r2SCAN+D3 predicts that BST50 (space group Fm-3m, No. 225) has a volume of 12.2 Å³ per atom.
PBE+D3 gives 2H-molybdenum diselenide a lattice constant a of 3.277 Å and a lattice constant c of 12.730 Å. Experimentally, it has a = 3.288, c = 12.92 Å (2H).
PBEsol gives rock salt strontium oxide (remark: of the electrons alone, at long wavelengths) a refractive index of 1.97 and a birefringence of 0.000. Experimentally, it has a refractive index of 1.87 (rock-salt, at 589 nm).
HSEsol gives cerium nitride (space group Fm-3m, No. 225) a lattice constant a of 5.130 Å. As measured, CeN (Fm-3m) has a = 5.02 Å (NaCl type).
rVV10 gives gamma-nickel orthosilicate a spin moment of Ni of 1.56 μB. Experimentally, Ni2SiO4 (Pnma) has an ordered moment of 2.08 μB (for Ni, 2 K, neutron powder diffraction).
PBE0 gives CaZn2 (space group Imma, No. 74) an isotropic shear modulus of 25.5 GPa, an isotropic Young's modulus of 64.2 GPa, an isotropic Poisson's ratio of 0.258, an elastic constant C11 of 111 GPa, an elastic constant C12 of 11.1 GPa and an elastic constant C13 of 27.0 GPa.
TASK gives cadmium tin phosphide chalcopyrite (lattice parameters and atomic positions from r2SCAN+rVV10) a calculated least direct gap of 1.43 eV. When CdSnP2 (I-42d) is measured, the band gap is 1.17 eV.
r2SCAN+rVV10 gives YIG (space group Ia-3d, No. 230) a volume of 11.7 Å³ per atom. When it is measured, the volume is 11.79 Å³/atom (diffraction).
PET-OMATPES (a learned potential that was trained on r2SCAN), at its own relaxed structure and not DFT's gives lithium tetraborate (space group I41cd, No. 110) a volume of 8.9 Å³ per atom. In experiments on it, the volume is 8.85 Å³/atom (diffraction).
PBE+U gives rutile-type chromium dioxide a net moment of 0.67 μB per atom. In experiments on CrO2 (P42/mnm), the saturation moment per atom is 0.677 μB.
MS2 gives Heusler Cu2MnIn a volume of 14.4 Å³ per atom. When Cu2MnIn (Fm-3m) is measured, the volume is 14.80 Å³/atom (diffraction).
r2SCAN predicts that L12 ZrRh3 (space group Pm-3m) has a cohesive energy of 6.24 eV per atom.